Simulation summary

HgBrI (Cmc2₁, #36), at 4 GPa | HSE06+D3(BJ) | calculated bandgap: 1.9 eV [observed: HgBrI (alloy, Cmc21) at ambient pressure: band gap = 2.7 eV (approximate absorption edge from UV-vis diffuse reflectance)]
C₇H₅IO₂ (P2₁, #4), at 4.5 GPa | r²SCAN+D3(BJ) (remark: without LO-TO splitting) | top zone-centre optical mode: 3253 cm⁻¹
BaMoSe3 (Pm-3m) | PET-OMat-S (machine-learned potential) | shear modulus (VRH average): 20.01 GPa | aggregate Young's modulus Y (VRH): 54.39 GPa | C11: 82.55 GPa | C12: 55.29 GPa | C44: 25.88 GPa | Voigt-Reuss-Hill Poisson ratio ν_VRH: 0.359
Cu₄Pd₂Ti (C2/m, #12), in the TiPd₂Au₄ lattice | BEEF-vdW | average DOS within approximately ±0.2 eV of the Fermi level: 0.529 states/eV per atom
Ni₂Fe₃Y (P6/mmm, #191) | DFT (PBEsol) | cell volume per atom: 14 A^3/atom
In₃Y₂LaSe₆ (C2/m, #12), C2/m-ordered, unlike-pair fraction 56% | hybrid DFT (HSE06) | density: 5.262 g/cm3 | average nearest-neighbor distance: 2.958 angstrom | length of lattice vector a: 15.70 angstrom | lattice constant b: 12.64 angstrom | unit-cell parameter c: 7.311 angstrom | angle β between the conventional lattice vectors a and c: 99.07 degrees
RhCoAgF₆ (P312, #149) | DFT (PBEsol) (remark: doubtful: two programs disagree under PBEsol) | k at 193 nm: 0.990
CoIr₄Ru₃ (Amm2, #38) | MVS | average DOS within approximately ±0.2 eV of the Fermi level: 1.073 states/eV per atom
ordered In₀.₆₂₅Ga₀.₃₇₅As (Pmm2, #25), Pmm2-ordered, unlike-pair fraction 38% | revPBE0 | calculated bandgap: 1.2 eV
Sc₃La₅Sb₈ (R3̄m, #166) | hybrid DFT (HSE06) | calculated bandgap: 0.0 eV
Cd₂Pb₂SSe₃ (Cm, #8), at 1.5 GPa | DFT (r2SCAN) | calculated bandgap: 0.8 eV
Au₃Nb₄ (P6/mmm, #191) | r²SCAN+rVV10 | cell volume per atom: 18 A^3/atom